DFT results

Crystal  Symmetry  Case  Method  Remark  Result  experiment
GeHfSi3Ti3  Pm  -0.8% (010) biaxial strain  PBEsol  -  longest center-to-vertex distance in the Hf coordination polyhedron 2.884 Å; strain perpendicular to the (010) plane 0.613 %  -
O4RuW  Cmmm  pressure: 8 GPa  RPBE  -  electronic density of states near the Fermi level (within about 0.2 eV) 0.478 states/eV per atom  -
InN4Sc2Y  I4/mmm  -  PBEsol  -  bulk modulus K 189 GPa  -
GaMgO4Sc  R3m  +3% (0001) biaxial strain  r2SCAN  -  a 3.402 Å; unit cell dimension c 24.36 Å; density 4.141 g/cm3; average nearest-neighbor distance 1.976 Å; minimum first-shell distance around Ga 1.894 Å; longest center-to-vertex distance in the Ga coordination polyhedron 1.966 Å  -
GeLiO5Ta  C2/c  uniaxial strain ∥ [010]: +1.2%  HSE06@PBE  -  computed lowest direct bandgap 5.790 eV  -
Cl2LiNa  P4/mmm  -4.5% biaxial strain parallel to (001), zero out-of-plane strain  B3LYP  -  computed lowest direct bandgap 7.613 eV  -
Ba2MnAs2O8  C2/m  -  PBE+U  -  enthalpy of formation -2.45 eV per atom  -
Ta4AlC3  P63/mmc  -1.2% biaxial strain in the (0001) plane  r2SCAN  -  cell volume per atom 12.6 Å³ per atom  unstrained Ta4AlC3 (P63/mmc): volume = 12.64 Å³/atom (293 K, diffraction)
W3MoSe8  P-6m2  -  rVV10  -  enthalpy of formation -0.49 eV per atom  -
GeMgSSe  R3m  -  PBE  -  density 4.150 g/cm3; average nearest-neighbor distance 2.680 Å; a 3.886 Å; unit cell dimension c 19.09 Å; mean bond length between the Ge site and its 6 nearest neighbours 2.796 Å  -
GeMgN2  P3m1  uniaxial strain ∥ [0001]: -1.5%  r2SCAN  without LO-TO splitting  ω_max(Γ) 838 cm^-1  -
PtSSe  -  isolated sheet, biaxially strained in plane by +1.6%  MS2  -  E(ε) − E(0) 6.006 meV/atom; average in-plane stress (tensile positive) 1.644 N/m  -
GeO8SiZn4  I-4  -  PBE  doubtful  reciprocal of the direction-averaged inverse hole effective mass 2.757 m₀  -
S8Ti5  C2/m  +1.2% (001) biaxial strain  TPSS  -  electronic density of states near the Fermi level (within about 0.4 eV) 0.585 states/eV per atom  -
Hf7NbC4  R3m  -  SevenNet-l3i5 (machine-learned potential)  -  elastic tensor component C44 48.14 GPa  -
Cd2HgTe4Zn  P3m1  P3m1 configuration, 10% heteroatomic pairs  Stillinger-Weber (force field)  -  cell volume per atom 32.4 Å³ per atom  -
AgAl2Cu5  R-3m  -  PET-OMAD-S (machine-learned potential)  -  GH 28.04 GPa; Hill Young's modulus EH 78.52 GPa; elastic tensor component C11 222.7 GPa; elastic tensor component C12 97.09 GPa; elastic tensor component C13 75.27 GPa; elastic tensor component C33 238.4 GPa  -
half-Heusler HfCoBi  F-43m  -  MACE-MPA-0 (machine-learned potential)  -  enthalpy of formation -0.35 eV per atom  -
AlGaN2  P3m1  -  r2SCAN  -  cell volume per atom 10.9 Å³ per atom  -
PdCoSi  Amm2  -  PET-OMat-S (machine-learned potential)  -  enthalpy of formation -0.43 eV per atom  -
HfO6V2  C2  -  PBEsol  -  enthalpy of formation -2.64 eV per atom  -
As4Co4SrZr  C2/m  non-spin-polarized  PBEsol  -  electronic density of states near the Fermi level (within about 0.2 eV) 1.160 states/eV per atom; energy relative to the ferromagnetically initialized state 49.94 meV per Co atom  -
Al16Eu6Pd7  Fm-3m  -  PBE+U  -  largest atomic spin magnetic moment 6.770 μ_B  -
Hf2N5NbZr2  I4/mmm  pressure: 2.5 GPa  PET-OMAD-S (machine-learned potential)  -  cell volume per atom 11.3 Å³ per atom  -
GaInN2  P3m1  -  PBEsol  -  average electron effective mass 0.05 m₀  -
AgAlCuPt  Pmmm  uniaxial strain ∥ [010]: -0.5%  r2SCAN  -  electronic density of states near the Fermi level (within about 0.2 eV) 0.347 states/eV per atom; average vF 7.718 10⁵ m/s; E(ε) − E(0) 0.080 meV/atom; σ_uniaxial (tensile > 0) -0.258 GPa  -
GeO4Zn3  P4/mmm  -  PBEsol  -  density 6.504 g/cm3; average nearest-neighbor distance 2.103 Å; a 3.113 Å; unit cell dimension c 8.766 Å; mean bond length between the Ge site and its 6 nearest neighbours 2.240 Å  -
CdZn4Se5  I-4m2  +1.2% biaxial strain in the (001) plane  PBE  -  reciprocal of the direction-averaged inverse hole effective mass 0.201 m₀; E(ε) − E(0) 1.227 meV/atom; average in-plane stress (tensile positive) 0.757 GPa  -
Ba3GeTe4  Pm-3m  -  MACE-MPA-0 (machine-learned potential)  -  enthalpy of formation -1.24 eV per atom  -
rutile SnO2  P42/mnm  +1.2% biaxial strain in the (001) plane  HSE06@PBE  -  computed lowest direct bandgap 2.600 eV  unstrained SnO2 (P42/mnm): band gap = 3.59 eV
Pb2CGe  R3m  -  PBEsol  -  density 9.797 g/cm3; average nearest-neighbor distance 2.316 Å; a 3.291 Å; unit cell dimension c 27.06 Å; first-shell ⟨d⟩ at the Pb site 3.036 Å  -
CaCo4O8  R-3m  -  optB86b-vdW  -  total magnetic moment per atom 0.16 Bohr magnetons per atom  -